Simulation summary

Crystal	Symmetry	Case	experiment	Theory	Remark	Result
Mn3Fe5	I4/mmm, no. 139	-	-	MEAM (force field)	-	cell volume per atom 11.9 Å³/atom
FeAg2ZnO4	P2/m	spins up-up-down	-	HSE06	-	largest atomic spin magnetic moment 2.062 Bohr magnetons
Co2Ta	Fd-3m, no. 227	+1.5% biaxial strain parallel to (001), zero out-of-plane strain	-	PET-OMat-S (machine-learned potential)	-	elastic strain energy 8.184 meV per atom; average in-plane stress (tensile positive) 6.762 GPa
C6H4ClNO2	P1, no. 1	-	-	rVV10	without LO-TO splitting	maximum zone-center phonon frequency (no LO-TO splitting) 3136 cm^-1
ScLiK2Br6	P4/mbm, no. 127	-	-	PBEsol	-	effective mass of electrons 0.96 m0
Ge2MnTe4	R-3m	+1% biaxial strain in the (0001) plane	-	r2SCAN+rVV10	-	electronic DOS in a window of about ±0.2 eV centered on the Fermi energy 0.417 states/eV per atom; spin polarization around the Fermi energy 58.47 %; largest atomic spin magnetic moment 3.913 Bohr magnetons; average in-plane stress (tensile positive) 0.917 GPa
Ta2LaGe2	I4/mmm, no. 139	(100) biaxial strain, ε = +0.75%	-	TASK	-	electronic DOS in a window of about ±0.2 eV centered on the Fermi energy 0.262 states/eV per atom
Ta2Pt2AlIn	P-4m2	-	-	LDA	doubtful	static dielectric constant ε0 28.4
Cr2TaNbC4	P2/m	-	-	MACE-MPA-0 (machine-learned potential)	without LO-TO splitting	maximum zone-center phonon frequency (no LO-TO splitting) 603 cm^-1
α-Li3Sb	-	(0001) biaxial strain, ε = +3.6%	-	PBEsol	-	strain component in the direction normal to (0001) -0.104 %
LuTe	P-6m2, no. 187	-	-	r²SCAN	-	E_f -1.27 eV atom⁻¹
AlIn6P3As4	R3m, no. 160	-	-	r²SCAN	-	E_f -0.15 eV atom⁻¹
BS	P63mc	-	-	BEEF-vdW	doubtful	average electron speed at the Fermi level 6.702 10⁵ m/s
AlHgY2	P4/mmm, no. 123	-	-	MS1	-	theoretical Eg 0.00 eV
Be3MgS3Se	Pmm2, no. 25	-	-	PBEsol	-	orientationally averaged effective hole mass (harmonic average) 0.586 m0; VRH shear modulus G 40.97 GPa; E_Hill 105.2 GPa; Poisson's ratio (Voigt–Reuss–Hill average) 0.283; longitudinal sound velocity vl (polycrystalline) 6.948 km s⁻¹
β-Y2Si2O7	C2/m	at 3 GPa	Y2Si2O7 (C2/m) at ambient pressure: volume 12.91 Å³/atom (100 K, diffraction)	vdW-DF-cx	-	cell volume per atom 12.7 Å³/atom
rock-salt InAs	Fm-3m, no. 225	-	InAs (F-43m): formation enthalpy -58.6 kJ/mol (298 K)	PBEsol	-	E_f -0.07 eV atom⁻¹
NbMoW4CN5	Pm	-	-	r²SCAN	-	cell volume per atom 10.3 Å³/atom
Au3Cd	I4/mmm	on the lattice of Au3In	-	BEEF-vdW	-	electronic DOS in a window of about ±0.2 eV centered on the Fermi energy 0.300 states/eV per atom; average electron speed at the Fermi level 13.44 10⁵ m/s
MnCr6Ga6	Immm	-	-	r²SCAN	doubtful	net magnetization 0.37 μB/atom
C16H12Se2	P21, no. 4	-	-	LDA	doubtful	orientationally averaged effective hole mass (harmonic average) 3.568 m0
Ir3Rh3Al2	Pmmm	-	-	r²SCAN	-	cell volume per atom 13.9 Å³/atom
InAl4AsSb4	I-4	at 1 GPa	-	HSE06	-	cell volume per atom 28.4 Å³/atom
Zn6BeS7	R3m, no. 160	-	-	PBEsol	-	absorption edge at α = 10 μm⁻¹ 3.706 eV; optical reflectivity at a wavelength of 589 nm 21.34 %; real part of the complex refractive index at 589 nm 2.717; k at 589 nm 0.001; real part of the complex refractive index at 193 nm 2.411; k at 193 nm 2.531
Ir3Si	Fm-3m, no. 225	-	-	r2SCAN+rVV10	-	electronic DOS in a window of about ±0.2 eV centered on the Fermi energy 1.315 states/eV per atom; average electron speed at the Fermi level 2.372 10⁵ m/s
fergusonite NbLaO4	-	sheared by +1.5% between the [100] and [010] axes	NbLaO4 (C2/c): optical gap 4.35 eV (from a fit that allows for excitons, at an unstated temperature, by diffuse reflectance, on a powder)	r2SCAN+D3(BJ)-ATM+SOC	-	theoretical minimum direct band gap 4.479 eV
Ta2WSi3C6	P3m1	-	-	r²SCAN	-	electronic DOS in a window of about ±0.4 eV centered on the Fermi energy 0.235 states/eV per atom
Pb4CaTe5	I4/m, no. 87	-	-	TM	-	effective mass of electrons 0.21 m0
Pb6Ge4Se4TeS5	Pm, no. 6	-	-	PBEsol	doubtful: the gap is so narrow that the bands may be crossed or inverted	theoretical minimum direct band gap 0.083 eV
NiPdTa2Si4	Pm, no. 6	-	-	LDA	-	electronic DOS in a window of about ±0.2 eV centered on the Fermi energy 0.428 states/eV per atom
SnRaLiNaTe4	I-4, no. 82	-	-	r²SCAN	-	absorption edge at α = 10 μm⁻¹ 2.283 eV; optical reflectivity at a wavelength of 589 nm 27.80 %; real part of the complex refractive index at 589 nm 3.226; k at 589 nm 0.116; real part of the complex refractive index at 193 nm 1.450; k at 193 nm 1.925
Fe3Pd2Ni	C2/m	at 9 GPa	-	WC	-	net magnetization 1.58 μB/atom